Computed values

| Formula | Space group | System | measured | Theory | Remark | Result |
|---|---|---|---|---|---|---|
| defect chalcopyrite mercury thiogallate | I-4, tetragonal | on the r2SCAN structure | smallest direct gap 2.85 eV (single crystal, 300 K, approximate, onset of direct transitions, Schottky barrier photosensitivity spectrum) | CAM-B3LYP | - | computed minimum direct energy gap 5.27 eV |
| filled skutterudite CeRu4P12 | - | - | - | r2SCAN+D4 | - | Ce spin magnetic moment ms 0.68 μB |
| chalcopyrite silver indium telluride | - | - | formation enthalpy -115.1 kJ/mol (powder, 298 K, solid-state EMF at 420-489 K) | rVV10 | - | formation enthalpy -0.22 eV atom⁻¹ |
| delta′-LiAl3 | Pm-3m, cubic | - | - | HSEsol | - | volume per atom 16.0 Å^3/atom |
| monoclinic K2EuSiSe5 | P2_1/c, monoclinic | - | - | GGA-PBE | - | unit cell dimension a 11.781 Å; cell parameter along the b axis 9.996 Å; c 8.960 Å; lattice parameter β 90.53 deg |
| K2Zn(CN)4 | Fd-3m | - | a = 12.54 Å (spinel) | PBE+D3 | - | unit cell dimension a 12.523 Å |
| rock-salt terbium mononitride | - | - | formation enthalpy -332 kJ/mol (rock salt) | HSE06+D3 | - | formation enthalpy -1.94 eV atom⁻¹ |
| fcc strontium | - | - | - | r2SCAN+D4 | - | net magnetization 0.19 Bohr magnetons per atom |
| orthorhombic gadolinium orthoferrite (GdFeO3) | Pnma, orthorhombic | - | - | LDA | - | effective isotropic shear modulus μ 84.1 GPa; Young's modulus (isotropic average) 226 GPa; isotropic Poisson's ratio 0.341; second-order elastic constant C11 287 GPa; second-order elastic constant C12 185 GPa; second-order elastic constant C13 216 GPa |
| rutile-type ruthenium(IV) oxide | - | - | a = 4.49, c = 3.106 Å | LDA | - | unit cell dimension a 4.425 Å; c 3.075 Å |
| lawsonite (CaAl2Si2O7(OH)2·H2O) | Cmcm, orthorhombic | - | volume 8.88 Å³/atom (295 K, diffraction) | revPBE | - | volume per atom 9.4 Å^3/atom |
| orthorhombic tungsten telluride | - | - | a = 3.496, b = 6.282, c = 14.073 Å (orthorhombic Td, earlier experimental lattice parameter, on the paper's own axes) | BLYP | it relaxed far from the starting structure | unit cell dimension a 3.625 Å; cell parameter along the b axis 6.436 Å; c 28.847 Å |
| Heusler Ni2TiAl | - | - | - | r2SCAN-L | - | Ni spin magnetic moment ms 0.00 μB |
| wurtzite aluminum nitride | - | - | zone-centre LO phonon 888 cm⁻¹ (wurtzite, A1 (E parallel to c)) | r2SCAN+rVV10 | - | highest phonon frequency as q → 0 including the nonanalytic term 928 cm⁻¹ |
| Ti2GaN | P63/mmc | - | - | r²SCAN | - | second-order elastic constant C33 303 GPa; second-order elastic constant C44 131 GPa; second-order elastic constant C66 122 GPa |
| tetragonal perovskite PTO | - | - | formation enthalpy -286.5 kcal/mol, or -2.485 eV/atom (distorted CaTiO3 type, 298 K) | GGA-PBEsol | - | formation enthalpy -2.38 eV atom⁻¹ |
| bismuthinite (Bi2S3) | Pnma | - | Young's modulus 41.5 GPa | LDA | - | effective isotropic shear modulus μ 24.2 GPa; Young's modulus (isotropic average) 61.8 GPa; isotropic Poisson's ratio 0.278; second-order elastic constant C11 63.5 GPa; second-order elastic constant C12 31.2 GPa; second-order elastic constant C13 27.0 GPa |
| triclinic Ba2B10O17 | P-1, triclinic | on the r2SCAN structure | - | G0W0@r2SCAN | - | computed E_gap 8.99 eV |
| rhombohedral vanadium(III) chloride (VCl3) | R-3, rhombohedral | - | formation enthalpy -580.8 kJ/mol, or -1.505 eV/atom (298 K, standard value quoted from the CRC Handbook) | GGA-PBE | - | formation enthalpy -1.30 eV atom⁻¹ |
| orthorhombic osmium diboride | Pmmn, orthorhombic | - | - | r²SCAN | - | second-order elastic constant C33 790 GPa; second-order elastic constant C44 190 GPa; second-order elastic constant C66 206 GPa |
| orthorhombic potassium cyanide (KCN) | Pmmn, orthorhombic | - | - | rev-vdW-DF2 | - | effective isotropic shear modulus μ 6.09 GPa; Young's modulus (isotropic average) 16.4 GPa; isotropic Poisson's ratio 0.345 |
| tetragonal europium(II) tungstate (EuWO4) | I4_1/a, tetragonal | - | - | r2SCAN0 | - | computed E_gap 3.14 eV |
| orthorhombic Bi6Cu3S10I | Pnma, orthorhombic | - | volume 23.98 Å³/atom (296 K, diffraction) | BLYP | it relaxed far from the starting structure | volume per atom 27.6 Å^3/atom |
| CsCl-type thallium(I) iodide | Pm-3m, cubic | - | zone-centre TO phonon 52 cm⁻¹ (CsCl type) | vdW-DF2 | without LO-TO splitting | highest-frequency Γ mode without LO–TO splitting 24 cm⁻¹ |
| brownmillerite dicalcium ferrite | - | - | - | BLYP | - | second-order elastic constant C33 181 GPa; second-order elastic constant C44 58.5 GPa; second-order elastic constant C66 55.6 GPa |
| Li2SO4·H2O | P21 | - | - | HSE | - | high-frequency relative permittivity 2.12 |
| Ba2GdInTe5 | Cmc21 | - | a = 4.501, b = 20.064, c = 14.078 Å (153 K, diffraction, on the paper's own axes) | revPBE+D3 | - | unit cell dimension a 4.526 Å; cell parameter along the b axis 19.910 Å; c 13.969 Å |
| rhombohedral trinickel disulfide (Ni3S2) | R32, rhombohedral | - | - | revTPSS | - | Ni spin magnetic moment ms 0.00 μB |
| spinel tricobalt tetroxide | - | - | ordered moment 3.02 μB (normal spinel, for Co) | GGA-PBE | - | Co spin magnetic moment ms 2.13 μB |
| α-strontium metasilicate | - | - | volume 14.92 Å³/atom (293 K, diffraction) | BLYP | - | volume per atom 15.8 Å^3/atom |
| cubic nickel disulfide | - | - | a = 5.67 Å (pyrite type) | PBE0 | - | unit cell dimension a 5.742 Å |
| alpha-magnesium bismuthide | P-3m1, trigonal | - | bulk modulus 38.4 GPa (resonant ultrasound spectroscopy) | r²SCAN | - | bulk elastic modulus 41 GPa |